DFT results

NbTaSi2 (Cmmm) | DFT-PBE | calculated density: 8.648 g/cc | ⟨d_NN⟩: 2.597 angstrom | cell parameter a: 3.567 angstrom | lattice constant b: 4.701 angstrom | c lattice constant: 7.559 angstrom | mean Nb-site bond distance (CN = 12): 2.854 angstrom
rhombohedral AuAgAl (R3m, No. 160), +3.6% shear strain between [0001] and [11-20] | TPSS | DOS within ~0.2 eV of E_F: 0.249 states/eV per atom | Fermi velocity averaged over the Fermi surface: 10.59 10⁵ m/s
orthorhombic La4Mn3FeSi4 (Pmm2, No. 25) | DFT-PBEsol | mean atomic volume: 20 A^3/atom
orthorhombic Pb4Sn2Sb2O13 (Imm2, No. 44) | DFT-PBE | CBM effective mass: 0.30 mₑ
tetragonal Fe3Pt2 (I4/mmm, No. 139) | DFT-PBEsol | calculated density: 14.42 g/cc | ⟨d_NN⟩: 2.489 angstrom | cell parameter a: 2.815 angstrom | c lattice constant: 16.21 angstrom | mean Pt-site bond distance (CN = 8): 2.693 angstrom
C40 molybdenum disilicide | DFT (LDA) | mean atomic volume: 13 A^3/atom; vs measured: MoSi2 (I4/mmm): volume 13.42 Å³/atom (diffraction)
beta-copper mercury iodide, +1.2% biaxial strain in the (100) plane | DFT (LDA) | mean atomic volume: 29 A^3/atom; vs measured: unstrained Cu2HgI4 (I-42m): volume 32.45 Å³/atom (diffraction)
trigonal Mo2S3Se (P-3m1, No. 164), P-3m1 order with 5% unlike pairs | DFT (LDA) | mean atomic volume: 18 A^3/atom
trigonal SiGe (P-3m1, No. 164) | DFT-PBE | mean atomic volume: 22 A^3/atom
orthorhombic Cs2PbSnI6 (Pmc21, No. 26), +1.5% biaxial strain in the (001) plane | PW91 | calculated smallest direct gap: 2.189 eV; vs measured: Cs2PbSnI6 (alloy, Pnma): band gap 1.35 eV (film, optical absorption onset)
TiHf2NbO8 (P2), -1.5% uniaxial strain along [010] | DFT (r2SCAN) (remark: doubtful: the average over energy may be far from the value at the Fermi level itself, and can even change the other way) | DOS within ~0.4 eV of E_F: 0.238 states/eV per atom | DOS spin polarization near E_F: 80.69 %
rhombohedral Fe2Co4InSi (R-3m, No. 166) | PET-OMat-S (machine-learned potential) | mean atomic volume: 12 A^3/atom
monoclinic ScGa2AlO6 (Cm, No. 8) | hybrid DFT (HSE06) | calculated smallest direct gap: 4.478 eV
orthorhombic hafnia (Pca21, No. 29) | DFT (LDA) (remark: doubtful: it includes the strain energy of another functional's geometry) | enthalpy of formation: -3.9 eV/atom; vs measured: HfO2 (phase not stated): formation enthalpy -1113.7 kJ/mol, or -3.8476 eV/atom
tetragonal NiMo (P4/mmm, No. 123), on the lattice of NiFe | DFT-PBE | net magnetic moment μ: 0.0 Bohr magnetons per atom
tetragonal ZrHf4N5 (I4/mmm, No. 139) | DFT (LDA) | DOS within ~0.2 eV of E_F: 0.300 states/eV per atom